Simulation summary

| compound | symmetry | system | functional | calculated band gap [eV] | observed |
|---|---|---|---|---|---|
| Sn2PtSSe5 | P3m1 | at 2 GPa | hybrid DFT (HSE06) | 0.47 | - |
| Ca$_{3}$AlN$_{3}$ | No. 123 | +2% uniaxial strain along [001] | hybrid DFT (HSE06) | 0.00 | - |
| BaPtIn3 | I4mm | - | DFT (r2SCAN) | 0.00 | - |
| GaMoO$_{4}$F | No. 129 | at 4 GPa | HSE12s | 5.00 | - |
| 1T-platinum ditelluride | - | -2.4% biaxial strain in the (0001) plane | DFT (r2SCAN) | 0.00 | PtTe2 (layered 1T, P-3m1): band gap 0.5 eV (monolayer, scanning tunneling spectroscopy) |
| CsBaBr$_{3}$ | No. 62 | on the lattice of CsPbBr3 | hybrid DFT (HSE06) | 5.58 | - |
| LaNi | P21/m | - | WC | 0.00 | LaNi (Cmcm): band gap 0 eV (a metal, no gap) |
| Y$_{2}$In$_{2}$AlN$_{5}$ | No. 166 | - | GW (G0W0@r2SCAN) | 2.16 | - |